First-principles data

| Formula | Symmetry | Case | Theory | Remark | Result | measured |
|---|---|---|---|---|---|---|
| CoPdSi2 | P21 | - | PET-OMat-S (machine-learned potential) | - | formation enthalpy -0.41 eV per atom | - |
| Sr2HfSnO6 | I4/m, tetragonal | - | GGA-PBE | doubtful: it includes the strain energy of another functional's geometry | formation enthalpy -2.81 eV per atom | - |
| Cs2AgBiBr6 | Fm-3m | -0.75% uniaxial strain along [111] | GGA-PBEsol | - | hole effective mass (harmonic mean over directions) 0.346 m_0; strain energy 0.131 meV atom⁻¹; σ (uniaxial, tension positive) -0.149 GPa | - |
| ScH2Cl | P6/mmm | - | PET-OMAD-S (machine-learned potential) | - | bulk modulus 74 GPa | - |
| Ge2SiN4 | P21/m | +3% biaxial strain in the (001) plane | DFT-LDA | - | volume 11.9 Å3/atom | - |
| tungsten mononitride | P6_3/mmc, hexagonal | - | PET-OMat-S (machine-learned potential) | - | relative energy vs. the P63mc polymorph -4.85 meV atom⁻¹ | - |
| hcp lithium | - | - | MS2 | - | computed band gap Eg 0.00 eV | Li (phase not stated): band gap = 0 eV (a metal, no gap) |
| HfTiO4 | C2/m | - | GGA-PBE | doubtful: it includes the strain energy of another functional's geometry | formation enthalpy -3.29 eV per atom | HfTiO4 (orthorhombic alpha-PbO2 type, disordered, Pbcn): formation enthalpy = -2034 kJ/mol (powder, 298 K, oxide-melt solution calorimetry with tabulated oxide enthalpies) |
| Ga2AlPAs2 | P3m1, trigonal | - | GGA-PBEsol | - | hole effective mass (harmonic mean over directions) 0.142 m_0 | - |
| BiSb3Te6 | R-3m, rhombohedral | - | PBE+D3(BJ) | - | formation enthalpy -0.15 eV per atom | - |
| CsCl-type YZn | - | under biaxial strain of +1% in the (111) plane | PET-MAD-S 1.6 (machine-learned potential) | without LO-TO splitting | highest phonon wavenumber at q = 0 (without LO–TO splitting) 146 cm^-1 | - |
| HfNbTi2O8 | Pm, monoclinic | strained +3.6% in shear between [100] and [010] | revTPSS | - | largest local spin magnetic moment μ_spin 0.300 μB | - |
| cesium chloride | Pm-3m, cubic | under biaxial strain of -4.5% in the (110) plane | GGA-PBE | - | computed band gap Eg 5.14 eV | unstrained CsCl (CsCl type, Pm-3m): band gap = 8.3 eV (mostly low-temperature values) |
| NbMo2WS8 | P-6m2, hexagonal | - | DFT-LDA | doubtful | DOS within ~0.4 eV of EF 0.188 states/eV per atom | - |
| sodium chromite | C2/m, monoclinic | +3% biaxial strain in (001), no Poisson relaxation | PET-OMat-S (machine-learned potential) | - | strain energy 20.18 meV atom⁻¹; avg. in-plane stress (+ = tension) 9.406 GPa | - |
| V2WNb2C5 | R-3m | +2% biaxial strain in the (0001) plane, other dimensions held | GGA-PBEsol | - | DOS within ~0.2 eV of EF 0.535 states/eV per atom; strain energy 17.88 meV atom⁻¹; avg. in-plane stress (+ = tension) 13.98 GPa | - |
| TlCu2TaS4 | Ama2 | +2.4% biaxial strain in the (001) plane | CHGNet 0.3.0 (machine-learned potential) | - | volume 25.9 Å3/atom | unstrained TlCu2TaS4 (Ama2): volume = 23.07 Å³/atom (diffraction) |
| NbNi3 | Pmmn, orthorhombic | under biaxial strain of +1.5% in the (001) plane | GGA-PBEsol | - | DOS within ~0.2 eV of EF 0.666 states/eV per atom; strain energy 5.936 meV atom⁻¹; avg. in-plane stress (+ = tension) 5.463 GPa | - |
| HfSn3O8 | Pm, monoclinic | uniaxial strain ∥ [100]: -1.6% | PBE0 | - | computed band gap Eg 4.48 eV | - |
| TlTe | I4/mcm | - | HSE | - | computed band gap Eg 0.00 eV | - |
| Cd4SSeTe2 | Pm, monoclinic | P = 0.5 GPa | GGA-PBE | - | computed band gap Eg 0.34 eV | - |
| Hf3WGe3Si5 | P2, monoclinic | - | GGA-PBE | - | formation enthalpy -0.35 eV per atom | - |
| W2MoS6 | - | sheet, +2.4% uniaxial strain in its plane, at right angles to a shortest lattice vector | GGA-PBE | - | strain energy 6.940 meV atom⁻¹; uniaxial membrane stress (negative in compression) 3.105 N/m | - |
| CaSrZr2O6 | Amm2, orthorhombic | - | vdW-DF2 | - | computed min. direct gap 3.994 eV | - |